{"formula": "MgAl₂HfO₆", "sg": "P4/mmm, tetragonal", "case": "at a pressure of 6 GPa", "xc": "GGA-PBE", "remark": "doubtful", "hole effective mass (harmonic mean over directions) [mₑ]": 0.916}
{"formula": "TiRu3O8", "sg": "Immm", "case": "+1.6% biaxial strain in the (001) plane", "xc": "r²SCAN", "cell parameter a [Å]": 6.105, "lattice parameter b [Å]": 6.568, "lattice parameter c [Å]": 6.439, "crystallographic density Dx [g/cm3]": 6.163, "mean nearest-neighbour distance [Å]": 1.954, "shortest O–neighbor distance in the first coordination shell [Å]": 1.943}
{"formula": "KBBF (KBe₂BO₃F₂)", "sg": "R32, rhombohedral", "case": "(0001) plane strained biaxially by -1.5%", "xc": "GGA-PBE", "cell volume per atom [A^3/atom]": 12, "measured": "unstrained KBe2BO3F2 (R32): volume = 11.78 Å³/atom (diffraction)"}
{"formula": "TaVN₂", "sg": "P6̄, hexagonal", "case": "ε_[11̄00] = +1.5%, uniaxial", "xc": "GGA-PBE", "mean lateral strain ε_lat [%]": -0.389}
{"formula": "NaInI₄", "sg": "P3m1, trigonal", "xc": "LDA", "stiffness matrix element C33 [GPa]": 33.29, "stiffness matrix element C44 [GPa]": 9.76}
{"formula": "MnNiS2", "sg": "Fd-3m", "xc": "LDA", "formation energy per atom [eV per atom]": -0.4}
{"formula": "La₄P₂O₃", "sg": "P6̄m2, hexagonal", "xc": "GGA-PBE", "formation energy per atom [eV per atom]": -2.4}
{"formula": "Ta2W3CN4", "sg": "P-6m2", "case": "+2% biaxial strain in the (11-20) plane", "xc": "r²SCAN", "remark": "doubtful", "E(ε) − E(0) [meV atom⁻¹]": 20.12}
{"formula": "TaPV₂O₁₀", "sg": "Pm, monoclinic", "xc": "HSE", "calculated Eg (direct) [eV]": 2.802}
{"formula": "Ga₃AlN₄", "sg": "P4̄3m, cubic", "xc": "LDA", "calculated Eg (direct) [eV]": 2.328, "measured": "Ga3AlN4 (alloy, P63mc): band gap = 3.95 eV (film, 106 nm, 300 K, spectroscopic ellipsometry)"}
{"formula": "Mn₃S₄", "sg": "Fd3̄m, cubic", "case": "(111) plane strained biaxially by +3.6%", "xc": "MACE-MPA-0 (machine-learned potential)", "cell volume per atom [A^3/atom]": 18}
{"formula": "MgSnS₂", "sg": "P4/nmm, tetragonal", "case": "at a pressure of 2 GPa", "xc": "r2SCAN+rVV10", "cell volume per atom [A^3/atom]": 24}
{"formula": "PbSnO₂", "sg": "P4mm, tetragonal", "case": "(001) plane strained biaxially by +2.4%", "xc": "rev-vdW-DF2", "calculated Eg (direct) [eV]": 1.822}
{"formula": "GeSi₃O₈", "sg": "C2, monoclinic", "case": "(001) plane strained biaxially by -0.8%", "xc": "GGA-PBEsol", "cell volume per atom [A^3/atom]": 15}
{"formula": "Cd₂Sn₂S₃Te", "sg": "Pmmm, orthorhombic", "case": "at a pressure of 2 GPa", "xc": "SevenNet-l3i5 (machine-learned potential)", "cell volume per atom [A^3/atom]": 24}
{"formula": "Pt₃NiGe₂Si₂", "sg": "Pm, monoclinic", "xc": "GGA-PBE", "remark": "doubtful: it includes the strain energy of another functional's geometry", "formation energy per atom [eV per atom]": -0.5}